DFT results

When ilmenite-type MgGeO3 (space group R-3) (temperature: 300) is calculated with Boltzmann equation in r2SCAN, the mean κ_lat at T = 300 K obtained by solving the phonon Boltzmann equation with r2SCAN force constants is 16.98 W/mK, the smallest principal value of the lattice thermal conductivity tensor at 300 K calculated with the r²SCAN functional is 14.7 W/mK, the ratio of largest to smallest principal lattice thermal conductivity at 300 K from the phonon Boltzmann equation at the r²SCAN level is 1.23, the mean phonon Γ/ω at 300 K (r2SCAN BTE) is 1.16 % and the relative coherence contribution to the lattice thermal conductivity at 300 K (BTE, r2SCAN) is 2.14 %.
When CsCoMn2O6 (space group C2/m, no. 12) (temperature: 300) is calculated with Boltzmann equation in r2SCAN+U, the mode-averaged phonon linewidth normalized by frequency at 300 K in r2SCAN with a Hubbard U correction is 0.7 % and the wave-like tunneling fraction of the lattice thermal conductivity at 300 K from the Boltzmann transport equation with r2SCAN+U is 0.91 %.
We ran hybrid DFT (HSE06) on NdCrOS2 (space group C2/m, no. 12) (remark: 4f levels left out) and found that its calculated Eg (direct) is 1.98 eV.
When CaYSi4 (space group P6/mmm, no. 191) is calculated with DFT (PBEsol), the density is 3.50 g cm⁻³, the signed distance to the hull of all other phases (positive above) is 69 meV per atom and the electronic DOS g(EF) is 0.46 per eV per atom.
We ran DFT (r2SCAN) on Zn4SnS6 (space group C222, no. 21) and found that its density is 4.04 g cm⁻³, its signed distance to the hull of all other phases (positive above) is 29 meV per atom and its cohesive energy is 3.26 eV atom⁻¹.
When tetragonal CsAuCl3 perovskite is calculated with r2SCAN+rVV10, the mean atomic volume is 29.1 Å3/atom. Experiment gives it a volume of 30.49 Å³/atom (diffraction).
When Sc5SiSe4 (space group I4/m) is calculated with DFT (r2SCAN), the net spin moment is 0.00 μ_B/atom.
We ran Boltzmann equation in PET-MAD, on a structure that the potential relaxed and DFT didn't on Mg2InPS2 (space group Imm2, no. 44) (temperature: 300) and found that its coherence (tunnelling) conductivity normalised to total κL at 300 K (BTE, MLIP force constants) is 1.00 %, its Γ_4ph/Γ_total of heat-carrying modes (300 K, BTE, ML potential) is 8.0 %, its Λ at κ_cum/κL = 0.5 (MLP-based phonon BTE, 300 K) is 121.7 nm, its BTE-calculated a-axis lattice thermal conductivity κL at T = 300 K using a machine learning potential (MLP) is 20.99 W/mK, its lattice thermal conductivity along the b axis at 300 K from the Boltzmann transport equation with a machine-learning potential is 12.86 W/mK and its lattice thermal conductivity along [001] at 300 K obtained by solving the BTE with MLIP force constants is 12.89 W/mK.
We ran r2SCAN+U+rVV10 on Mg3NiO4 (space group I4/mmm, no. 139) and found that its largest atom-resolved magnetic moment is 1.66 μB, its magnetisation μ0M is 0.00 T and its lowest energy among non-FM spin configurations, referenced to FM is -95 meV per magnetic atom.
When the (110) face of YRhSi2 (space group Cmcm, no. 63) is calculated with r2SCAN+rVV10, the surface energy per unit area is 1.75 J m-2.
We ran DFT (PBEsol) on Li4RhAu6Ge6 (space group Im-3m, no. 229) and found that its density is 10.37 g cm⁻³, its signed distance to the hull of all other phases (positive above) is 12 meV per atom and its electronic DOS g(EF) is 0.29 per eV per atom.
When HgCdGeS4 (space group I-4, no. 82) is calculated with r2SCAN+rVV10, the incompressibility is 40 GPa.